crystal	space group	measured	theory	volume [Å³/atom]
MgIr3B4	P6_3/m	-	r²SCAN+rVV10	10.5
NH4CuCl2	I-4	-	r²SCAN+D4	11.6
SbOI	P4/nmm	-	r²SCAN+rVV10	23.1
MgSiTe5	I-4	-	r²SCAN+rVV10	32.0
Li2GeWO6	C2	-	r2SCAN	10.6
potassium oxide (K2O)	P6_3/mmc	K2O (Fm-3m): volume 22.22 Å³/atom (diffraction)	HSE06+D3	17.8
ScHf3Ni2	Fmm2	-	r2SCAN	17.9
Zr2SiSb3	P-4m2	-	r2SCAN	22.2
K3WOHS4	Pmn2_1	-	r²SCAN+rVV10	24.2
LiUNbO6	P21/c	-	r2SCAN	13.6
ScZnSn	P6_3/mmc	-	r2SCAN	20.6
KSbS2	C2/c	-	PBE	31.2
SrNi9P5	P6_3/mmc	-	r2SCAN	12.9
SrSn2	P-3m1	-	r2SCAN	33.1
CaIn2P2	R-3m	CaIn2P2 (P63/mmc): volume 24.39 Å³/atom (90 K, diffraction)	r2SCAN	24.8
tin telluride (SnTe)	R3m	SnTe (Fm-3m): volume 31.55 Å³/atom (diffraction)	r²SCAN+rVV10	31.9
Ba2MgReO6	Fm-3m	volume 13.21 Å³/atom (diffraction)	r2SCAN	13.2
Li3Be4Si4	I4/mmm	-	r2SCAN	13.5
Cs2HgS2	Pbam	-	r²SCAN+rVV10	36.3
Pt5CdP	P4/mmm	-	r2SCAN	15.7
AlB2-type yttrium diboride	-	volume 11.98 Å³/atom (diffraction)	PBEsol	11.8
Sr2IrAl	R3m	-	r2SCAN	33.2
Bi2TiO5	Cmc21	-	r2SCAN	15.5
B-vanadium pentoxide	-	V2O5 (Pmmn): volume 12.80 Å³/atom (292 K, diffraction)	r2SCAN	10.2
Ba3CrN3	P6_3/m	-	r2SCAN	23.4
NaAg3Se2	P-3m1	-	r2SCAN	27.6
Li2NiOsH6	Fm-3m	-	r2SCAN	7.5
Pb2HgBr6	P-1	-	optB86b-vdW	32.8
K2In3	I4/mmm	-	r²SCAN+rVV10	35.0
CuSi2P3	Cmc2_1	-	r²SCAN+rVV10	17.7
K3RhSn	P4/nmm	-	PBEsol	44.1
Li2CdSb	Fm-3m	-	r2SCAN	19.4